Simulation summary

[PBE+U] monoclinic calcium holmium manganese oxide (Ca3HoMn4O12) in Pm, No. 6: volume per atom = 11 A^3/atom
[MACE-MPA-0 (machine-learned potential)] HfGeSiSe6 in P2: volume per atom = 39 A^3/atom
[PET-OMat-S+D3(BJ) (machine-learned potential)] trigonal Hf2As2S in P-3m1, No. 164: volume per atom = 21 A^3/atom
[GGA-PBEsol] hcp Ir in P63/mmc, -2% biaxial strain in the (0001) plane: volume per atom = 14 A^3/atom; vs experiment: unstrained Ir (Fm-3m): volume = 14.15 Å³/atom (diffraction)
[rigid-ion Morse (force field)] tetragonal barium aluminum zirconium oxide (BaAl2ZrO6) in P4/mmm, No. 123, 5 GPa: volume per atom = 10 A^3/atom
[PET-OMat-S+D3(BJ) (machine-learned potential)] orthorhombic Cu2WS2Se2 in Fmm2, No. 42: volume per atom = 21 A^3/atom
[GGA-PBEsol] orthorhombic palladium nickel germanide (PdNiGe2) in Pmn2_1, No. 31, uniaxial strain ε = -1.2% along [010]: volume per atom = 15 A^3/atom
[GGA-PBEsol] hexagonal hafnium niobium aluminum carbide (HfNbAlC) in P-6m2, No. 187: volume per atom = 15 A^3/atom